First-principles data

Compound & Space group & System & Functional & Remark & Result & measured \\
\hline
rhombohedral gallium(II) sulfide & R-3m & two-dimensional (2D) nanosheet, 3 layers thick & LDA & - & electron affinity (EA) 4.11 eV & - \\
In2Ga3As5 & Cm & (010) surface, 6.2 Å film & r2SCAN & - & VBM depth below vacuum 5.19 eV & - \\
(110)-oriented tetragonal tin dioxide surface & I-42d & film thickness 6.2 Å & PBE & - & electron affinity (EA) 6.01 eV & SnO2 (P42/mnm): electron affinity = 5 eV \\
MnP-type nickel monosilicide & Pnma & - & r2SCAN & - & cell volume per atom 11.9 Å3/atom & volume = 12.10 Å³/atom (diffraction) \\
(100)-oriented monoclinic W2MoSi6 surface & C2/m & film thickness 7.9 Å & PBEsol & - & average DOS within approximately ±0.2 eV of the Fermi level 0.570 states/eV per atom & - \\
(11-20)-oriented trigonal ordered SnSi1.5Ge0.5C2 surface & P3m1 & film thickness 3.4 Å & PBE & - & VBM depth below vacuum 4.70 eV & - \\
(11-20)-oriented rhombohedral germanium selenide surface & - & film thickness 3.9 Å & HSE06@PBE & - & electron affinity (EA) 3.63 eV & GeSe (Pnma): electron affinity = 4.27 eV (ionisation energy less the band gap) \\
(110)-oriented orthorhombic ordered Hf0.5Ti0.5O2 surface & Pmc21 & film thickness 7.1 Å & LDA & - & theoretical band-gap energy 3.45 eV & Hf0.5Ti0.5O2 (orthorhombic, Pbcn): optical gap = 3.42 eV (film, annealed, indirect allowed transition, XPS Hf:Ti 0.38:0.62, optical absorption) \\
monoclinic ordered SnSe1.25S0.75 & Cm & - & PBE & - & cell volume per atom 26.8 Å3/atom & - \\
monoclinic PdNiGeSi & P21 & - & PBEsol & - & average DOS within approximately ±0.4 eV of the Fermi level 0.336 states/eV per atom & - \\
cubic GeC7 & P-43m & neutral V_Ge center, Ge-rich limit, 64-atom supercell & r2SCAN & doubtful: it includes the strain energy of another functional's geometry & formation enthalpy 2.78 eV & - \\
orthorhombic ordered W0.5Mo0.5Si2 & Cmmm & - & PBEsol & doubtful & average DOS within approximately ±0.2 eV of the Fermi level 0.089 states/eV per atom & - \\
trigonal ordered In0.25Ga0.75Te0.25Se0.75 & P3m1 & Sb_Se center (site 2 of 3), site fraction 1/12 & vdW-DF-cx & - & theoretical ε(lowest unoccupied) − ε(highest occupied) 0.000 eV & - \\
(11-20)-oriented rhombohedral ordered Ge0.25Si0.75 surface & R3m & 9.7 Å layer with hydrogen surface passivation & HSE06@PBE & - & electron affinity (EA) 3.30 eV & - \\
Janus SnSSe & P3m1 & sheet, 1 layer & r2SCAN+D3(BJ) & doubtful & VBM depth below vacuum 6.58 eV & - \\
hexagonal TaVNb4N6 & P-62m & - & r2SCAN & - & cell volume per atom 10.5 Å3/atom & - \\